At the SevenNet-0 (machine-learned potential) level, ordered PbSe₀.₈Te₀.₂ (C2/m, No. 12) (ε_[001] = -0.75%, uniaxial) shows a lowest ω_opt(Γ) (< 0 if imaginary) of 31.77 cm^-1.
According to r²SCAN+D3(BJ), CsVF3 (Pm-3m) has an effective mass of electrons of 1.52 m₀.
At the DFT (r2SCAN) level, TiCu3 (Pm-3m) shows a unit cell dimension a of 3.741 angstrom, a ρ_calc of 7.566 g/cm^3, an avg. NN distance rNN of 2.645 angstrom and an average distance between Cu and its 12 nearest neighbours of 2.645 angstrom.
According to hybrid DFT (HSE06), TaRu₂ (Cmmm, No. 65) has a cell volume per atom of 14.8 Å³/atom.
At the HISS level, Pd₄SnBi (F4̄3m, No. 216) (remark: without LO-TO splitting) shows a highest Γ-point phonon frequency of 283 cm^-1.
According to DFT (r2SCAN), CsPbBiCl₆ (P312, No. 149) has a cell volume per atom of 39.4 Å³/atom.
At the r²SCAN+SOC level, TiPt₂Se₄Te₂ (P3̄m1, No. 164) shows an electronic density of states near the Fermi level (within about 0.2 eV) of 0.313 states/eV per atom, a max. atomic spin moment ms of 0.250 μ_B and a maximum absolute local orbital moment of 0.001 μ_B.
According to DFT (r2SCAN), BaAsF (Cmcm, No. 63) ((001) in-plane biaxial strain of +1%) has a unit cell dimension a of 4.557 angstrom, a lattice parameter b of 14.89 angstrom, a c of 4.316 angstrom, a ρ_calc of 5.244 g/cm^3, an avg. NN distance rNN of 2.600 angstrom and a minimum first-shell distance around F of 2.657 angstrom.
According to DFT (r2SCAN), FeWF₆ (Fm3̄m, No. 225) (remark: doubtful: the run may have ended in a false, metastable or unconverged electronic or spin state; without LO-TO splitting) has a highest Γ-point phonon frequency of 928 cm^-1.
According to rVV10, Tl₂Pb₂S₃ (C2/m, No. 12) ((001) in-plane biaxial strain of +2%) has a lowest ω_opt(Γ) (< 0 if imaginary) of 33.77 cm^-1.
At the PET-MAD-S 1.6 (machine-learned potential) level, SrAg2Au2 (I4/mmm) shows a cell volume per atom of 22.6 Å³/atom.
At the PBEsol+U level, BaAgSn3 (I4mm) shows a cell volume per atom of 28.0 Å³/atom.
According to r²SCAN+rVV10, NbCu (P4/mmm, No. 123) has a calculated band gap of 0.00 eV.
At the r²SCAN+D3(BJ)-ATM level, ordered Rb₀.₂₅K₀.₅Na₀.₂₅Br (P2/m, No. 10) ((001) in-plane biaxial strain of +3%) (remark: without LO-TO splitting) shows a highest Γ-point phonon frequency of 148 cm^-1.
According to DFT-PBEsol, Cs₄Ag₂CuAuTe₄ (Imm2, No. 44) has a ρ_calc of 6.012 g/cm^3, an avg. NN distance rNN of 3.058 angstrom, a unit cell dimension a of 4.669 angstrom, a lattice parameter b of 22.26 angstrom, a c of 8.071 angstrom and an average distance between Au and its 3 nearest neighbours of 2.766 angstrom.
At the DFT (r2SCAN) level, Na₂MgSiSe₄ (I4̄2m, No. 121) shows a lowest ω_opt(Γ) (< 0 if imaginary) of 65.71 cm^-1.
At the DD-RSH-CAM level, Lu₂HfO₅ (C2/c, No. 15) shows a calculated lowest direct band-gap energy E_dir of 7.734 eV.
According to HSEsol, CaCu₂SiO₄ (I4̄2m, No. 121) has an effective mass of electrons of 0.40 m₀.
According to PBEsol+D3(BJ)+U, Mg₂EuAs₂ (P3̄m1, No. 164) ((0001) in-plane biaxial strain of -0.5%) has a magnetization M of 1.40 μB per atom.
At the DFT (r2SCAN) level, Ba₂PtSe (P4/mmm, No. 123) shows a mh* (harmonic average over directions) of 0.351 m₀.
At the DFT-PBEsol level, SrCrF₆ (P312, No. 149) (cell parameters taken from SrMoF₆) shows a lowest ω_opt(Γ) (< 0 if imaginary) of 59.99 cm^-1.
At the HSEsol level, Mg2PtAuGa (C2/c) shows an electronic density of states near the Fermi level (within about 0.4 eV) of 0.251 states/eV per atom and a highest Gamma-point phonon wavenumber of the calculated cell of 289.8 cm^-1.
According to PET-OMat-S+D3(BJ) (machine-learned potential), Li₇TaO₆ (R3, No. 146) (ε_biax = +2.4% in the (0001) plane, all other strains zero) has a strain-induced change in total energy of 7.274 meV atom⁻¹ and a half-trace of the in-plane stress tensor (compression negative) of 5.096 GPa.
According to DFT (LDA), Ti₂Sn (P6₃/mmc, No. 194) has a ΔEf of -0.40 eV atom⁻¹.
According to DFT (r2SCAN), HfPtPd2 (I4/mmm) has a resistivity ρ at 300 K of 11.0 μΩ-cm.
According to rVV10, TaMo₃Se₇Te (P3m1, No. 156) (pressure: 4.5 GPa) has a cell volume per atom of 20.7 Å³/atom.
According to hybrid DFT (HSE06), MnPt₅ (Cmmm, No. 65) ((010) in-plane biaxial strain of -2%) has a cell volume per atom of 14.9 Å³/atom.
According to rVV10, PtGa₂S₄ (C2/m, No. 12) has a ρ_calc of 5.108 g/cm^3, an avg. NN distance rNN of 2.370 angstrom, a unit cell dimension a of 6.458 angstrom, a lattice parameter b of 3.843 angstrom, a c of 12.14 angstrom and a conventional unit cell angle β of 93.07 degrees.
According to DFT-PBEsol, Na₂HgO₂ (I4/mmm, No. 139) (ε_[100] = -0.5%, uniaxial) has a c of 13.36 angstrom, a ρ_calc of 6.017 g/cm^3, an avg. NN distance rNN of 2.128 angstrom, a minimum first-shell distance around Na of 2.336 angstrom, a maximum distance from Na to its first-shell neighbors of 2.427 angstrom and an average transverse strain of 0.081 %. Experiment gives unstrained Na2HgO2 (I4/mmm) a = 3.42, c = 13.32 Å (diffraction).
According to DFT-PBEsol, AgCd2AlTe4 (I-42m) (at 3 GPa) has a lowest ω_opt(Γ) (< 0 if imaginary) of 22.16 cm^-1.
According to DFT (r2SCAN), LiNbO3-type lithium metatantalate (pressure: 10 GPa) has a cell volume per atom of 9.9 Å³/atom. In experiments on LiTaO3 (R3c) at ambient pressure, the volume is 10.57 Å³/atom (293 K, diffraction).
According to DFT-PBEsol, AlWN₃ (P2₁/m, No. 11) has a ΔEf of -0.60 eV atom⁻¹.